Simulation summary

Formula	Symmetry	System	Method	Remark	Result	experiment
InAl3As4	Cm	(010) surface, 4.1 Å film	GGA-PBEsol	-	surface formation energy 0.58 J/m²	-
YTaSi2	Pmc21	(010) surface, 5.3 Å film	RPBE	doubtful: it includes the strain energy of another functional's geometry	surface formation energy 1.32 J/m²	-
(110)-oriented tetragonal Mn₂NiZn surface	P4/mmm, no. 123	8.2 Å slab	GGA-PBE	doubtful: it includes the strain energy of another functional's geometry	surface formation energy 1.87 J/m²	-
trigonal Zn₆S₂Se₃Te	P3m1, no. 156	point defect Se(S)[0] (site 2 of 2), vs. pure elements, 36 atoms/cell	GGA-PBEsol	-	defect formation enthalpy ΔHf 0.19 eV	-
(100)-oriented orthorhombic ordered Cd₀.₅Hg₀.₅S surface	Pmn2₁, no. 31	4.2 Å slab	GGA-PBEsol	-	surface formation energy 0.27 J/m²	-
Pt3Ni4	C2/m	(100) surface, 16.0 Å film	r²SCAN	-	D(E) averaged from about 0.2 eV below to about 0.2 eV above EF 0.798 states/eV per atom; degree of spin polarisation around EF -52.86 %; maximum atom-resolved spin moment 1.012 Bohr magnetons	-
tetragonal Ag₃In₂Sn	P4/mmm, no. 123	-	r²SCAN	-	D(E) averaged from about 0.4 eV below to about 0.4 eV above EF 0.346 states/eV per atom	-
cubic GeC₇	P4̄3m, no. 215	-	MACE-MPA-0 (machine-learned potential)	-	max. Γ phonon freq. (computed cell) 1065 cm-1; mixing energy relative to C and Ge in the Fd3̄m structure 742.2 meV per atom	-
(001)-oriented β-lithium sulphate surface	P2₁/c, no. 14	7.9 Å slab	GGA-PBEsol	-	E_vac − E_VBM 7.01 eV	-
(112̄0)-oriented rhombohedral ordered Cd₀.₅Zn₀.₅Te surface	R3m, no. 160	4.5 Å slab	PW91	doubtful: it includes the strain energy of another functional's geometry	surface formation energy 0.16 J/m²	-
wurtzite CdS	P63mc	(11-20) surface, 4.2 Å film	GGA-PBE	-	average nearest-neighbor distance 2.481 Å; separation of the film's two opposite outermost atomic planes 2.414 Å; separation of the closest pair of atoms 2.481 Å	-
(112̄0)-oriented trigonal GeSi₂ surface	P3̄m1, no. 164	5.8 Å slab, dangling bonds saturated with H	SCAN	-	E_vac − E_CBM 3.26 eV	-
As2Te3	C2/m	I substituting for Te (site 2 of 3), 1 in 18	MACE-MPA-0+D3(BJ) (machine-learned potential)	-	substitution energy E_sub -0.45 eV	-
cubic Y₃TlP₄	Pm3̄m, no. 221	-	revTPSS	-	D(E) averaged from about 0.4 eV below to about 0.4 eV above EF 0.265 states/eV per atom	-
α-GeSe	Pnma	sheet, 2 layers	LDA	-	E_vac − E_VBM 4.44 eV	GeSe (orthorhombic layered, Pnma): ionisation energy = 5.48 eV (XPS)
(010)-oriented monoclinic ordered Sb₂Se₁.₅Te₁.₅ surface	C2/m, no. 12	8.3 Å slab	HSE03	-	calculated smallest valence-to-conduction band gap at the same k-point 1.621 eV	-
(010)-oriented orthorhombic ordered Ge₀.₅Sn₀.₅O₂ surface	Cmmm, no. 65	13.3 Å slab	TPSS	-	E_vac − E_VBM 7.44 eV	-
orthorhombic Ga₃As₂N	Cmc2₁, no. 36	-	PET-MAD-S 1.6 (machine-learned potential)	-	heat of formation -0.36 eV per atom	-
HfSiTe	P4/nmm	(100) surface, 5.5 Å film	GGA-PBE	-	calculated band gap Eg 0.00 eV	-
InN	F-43m	neutral In vacancy, 32-atom cell	GGA-PBE	-	total magnetization of the cell 3.074 Bohr magnetons; maximum atom-resolved spin moment 0.519 Bohr magnetons	-
glaserite-type K₃NaSe₂O₈	P3̄m1, no. 164	point defect Te(Se), 1-in-6 replacement	rev-vdW-DF2	doubtful: it includes the strain energy of another functional's geometry	substitution energy E_sub 1.02 eV	-
cubic ordered Cs₀.₂₅K₀.₇₅Br	Im3̄m, no. 229	point defect Te(Br), 1-in-16 replacement	GGA-PBE	-	total magnetization of the cell 1 Bohr magnetons; maximum atom-resolved spin moment 0.335 Bohr magnetons	-
rhombohedral ordered Ge₁.₅Si₁.₅N₄	R3, no. 146	point defect V(N)[0] (next to 2 Ge and 1 Si), supercell size: 28 atoms	GGA-PBEsol	doubtful: the moment doesn't fit the electron count, so bands are partly filled on this k-mesh	total magnetization of the cell 0.850 Bohr magnetons; maximum atom-resolved spin moment 0.152 Bohr magnetons	-
hexagonal InTe (indium monotelluride)	P6₃/mmc, no. 194	isolated sheet, 2-layer-thick film	PBE+D3(BJ)	-	E_vac − E_CBM 4.10 eV	-